Calculated properties

DFT-PBE gives Sr [P6₃/mmc, #194] a lowest optical phonon at the zone centre (negative if imaginary) of 29.81 cm⁻¹.

Experimentally, BN (P63/mmc) has a volume of 9.04 Å³/atom (diffraction). DFT (LDA) predicts that h-BN [P63/mmc] has a volume of 9 Å³ per atom.